DFT results

* orthorhombic silicon diphosphide (Pnma, No. 62), ultrathin sheet, thickness of 3 layers: HSE06+D3(BJ) calculated band gap 2.03 eV; vs experimental value: bulk SiP2 (Pnma): optical gap = 2.06 eV (5.5 K, A-exciton photoluminescence)
* Mg2CdZn2S5 (I-4m2, No. 119), substitutional Sb impurity at the S site (Sb_S) (next to 2 Cd and 2 Mg), site fraction 1/25: HSE06 hybrid DFT calculated largest Eg near the Fermi energy 1.274 eV, calculated gap between the highest occupied and lowest unoccupied levels 1.181 eV, net magnetic moment of the simulation cell (spin only) 1 μ_B, largest local spin magnetic moment μ_spin 0.320 μ_B
* ordered NbW0.8Mo0.2 (P4/mmm, No. 123), (110) face, 6.8 Å thick: HSE06 hybrid DFT calculated band gap 0.00 eV
* Ga5Al3N4P4 (R3m, No. 160): r2SCAN meta-GGA lattice constant a 3.509 Å, lattice parameter c 69.55 Å
* SrCuBi (R3m, No. 160), (11-20) face, 6.9 Å thick: r2SCAN meta-GGA mean distance to the closest neighbouring atom 2.763 Å, film thickness t from the outermost nuclear positions 4.996 Å, shortest interatomic distance 2.576 Å
* Lu2O2Se (lutetium oxyselenide) (P-3m1, No. 164), (11-20) face, 7.4 Å thick: r2SCAN meta-GGA ionization potential 4.67 eV
* SrAu2SnSe4 (I222, No. 23): PET-OMat-S (machine-learned potential) modulus of rigidity (Hill average) 5.35 GPa, Hill-averaged Young's modulus 14.85 GPa, Poisson's ratio (Voigt–Reuss–Hill average) 0.387, longitudinal acoustic velocity (polycrystalline average) 2.124 km s⁻¹, speed of sound (shear waves, polycrystal) 0.913 km s⁻¹, Debye temperature from elastic constants 99.30 K
* Ni2AlO4 (I41/amd): r2SCAN meta-GGA DOS near EF (about ±0.4 eV) 0.430 states/eV per atom, near-EF spin polarization 91.11 %, largest local spin magnetic moment μ_spin 1.364 μ_B
* Mg2Zn3S3Te2 (R3m), (11-20) surface, 6.1 Å film: MS1 calculated minimum direct energy gap 2.672 eV
* Zr3Rh2PdAl3 (P31m, No. 157): HSE06 hybrid DFT DOS near EF (about ±0.4 eV) 0.364 states/eV per atom
* MgZrRhIn (F-43m): LDA+SOC elastic stiffness coefficient c44 90.75 GPa, Poisson's ratio (Voigt–Reuss–Hill average) 0.334, longitudinal acoustic velocity (polycrystalline average) 5.032 km s⁻¹, speed of sound (shear waves, polycrystal) 2.515 km s⁻¹, Debye temperature from elastic constants 326.1 K
* L12 FePd3 (Pm-3m), Ir substituting for Fe, 1 in 8: r2SCAN meta-GGA DOS near EF (about ±0.4 eV) 0.784 states/eV per atom, near-EF spin polarization -49.24 %, largest local spin magnetic moment μ_spin 3.610 μ_B
* BeLa3LuS7 (P63, No. 173), substitutional Br impurity at the S site (Br_S) (site 1 of 3), site fraction 1/14: SOGGA ΔE_sub 0.28 eV
* Ti5Ga2Sn (Fmmm, No. 69): r2SCAN-L DOS near EF (about ±0.4 eV) 1.240 states/eV per atom
* Li4IrO5 (I4/m, No. 87): DFT (PBEsol) volume per atom 8.5 Å^3/atom
* Ta3NbC2N2 (P3m1, No. 156), neutral Nb vacancy (V_Nb), 32-atom cell, μi = μi(pure element): DFT (PBEsol) formation energy E_f 3.61 eV
* TiNbFe4 (F-43m), Cu substituting for Fe, 1 in 16: mBEEF (remark: doubtful) DOS near EF (about ±0.4 eV) 0.885 states/eV per atom, near-EF spin polarization -22.43 %, net magnetic moment of the simulation cell (spin only) 22.14 μ_B, largest local spin magnetic moment μ_spin 2.305 μ_B
* NiSnO3 (R-3), (10-11) surface, 8.6 Å film: SOGGA (remark: doubtful: it includes the strain energy of another functional's geometry) γ_surf 1.44 J/m2
* CoPd5Cu6Sn4 (Fmmm, No. 69): r2SCAN meta-GGA volume per atom 14.9 Å^3/atom
* NiCu4Al5 (P4/mmm, No. 123), (101) face, 8.7 Å thick: DFT-LDA (remark: doubtful: it includes the strain energy of another functional's geometry) γ_surf 1.72 J/m2
* ScCu3Ga2 (P63/mmc), Mn substituting for Sc, 1 in 6: r2SCAN+rVV10 (remark: doubtful: it includes the strain energy of another functional's geometry) ΔE_sub 1.57 eV
* Nb4InTe4Se4 (F-43m, No. 216), (001) face, 11.0 Å thick: HSE06 hybrid DFT WF 5.08 eV
* Ba2La4As3N2 (I4/mmm, No. 139), neutral N vacancy (V_N), 33-atom cell, μi = μi(pure element): DFT (PBEsol) formation energy E_f 2.75 eV
* Y3Au3Ag3InGa2 (Imm2): DFT (PBEsol) (remark: doubtful: the cell and its end members may not have kept one structure) excess enthalpy over a mechanical mixture of F-43m YAuAgIn and F-43m YAuAgGa 1.782 meV/atom
* CdHgZn2S4 (I-4): PET-OMAD-S (machine-learned potential) modulus of rigidity (Hill average) 24.36 GPa, Hill-averaged Young's modulus 65.24 GPa, highest zone-center phonon frequency of the computed cell 316.1 cm^-1, excess enthalpy over a mechanical mixture of I-42d HgZnS2 and I-42d CdZnS2 0.291 meV/atom, Poisson's ratio (Voigt–Reuss–Hill average) 0.339, longitudinal acoustic velocity (polycrystalline average) 4.291 km s⁻¹
* 4H-silicon carbide, substitutional W impurity at the Si site (W_Si) (site 1 of 2), site fraction 1/16: HSE06 hybrid DFT calculated largest Eg near the Fermi energy 1.346 eV, calculated gap between the highest occupied and lowest unoccupied levels 0.782 eV, net magnetic moment of the simulation cell (spin only) 2 μ_B, largest local spin magnetic moment μ_spin 0.936 μ_B; vs experimental value: undoped SiC (4H, P63mc): band gap = 3.23 eV (300 K)
* SrZn2Al6 (P4/mmm, No. 123), substitutional Ca impurity at the Sr site (Ca_Sr), site fraction 1/4: r2SCAN meta-GGA lattice constant a 4.086 Å, lattice parameter c 9.833 Å, average nearest-neighbor distance at the 16-coordinate dopant site 3.344 Å, atomic volume change ΔΩ/Ω0 -1.055 %
* Sr2TaN3 (C2/c, No. 15), substitutional P impurity at the N site (P_N) (site 1 of 4), site fraction 1/12: DD-RSH-CAM calculated largest Eg near the Fermi energy 3.528 eV, calculated gap between the highest occupied and lowest unoccupied levels 3.528 eV
* La3In4Ge (I4/mcm, No. 140): r2SCAN meta-GGA lattice constant a 8.682 Å, lattice parameter c 12.17 Å; vs experimental value: a = 8.517, c = 11.902 Å (single crystal, single-crystal X-ray diffraction)
* BaLa2Pt (R-3m, No. 166): r2SCAN+SOC volume per atom 42.1 Å^3/atom
* Mg2Au4AgAl (R-3m), (11-20) surface, 9.1 Å film: HSEsol WF 4.47 eV
* CoNi3Cu6 (C2, No. 5): HSE06 hybrid DFT net spin moment 0.45 Bohr magnetons per atom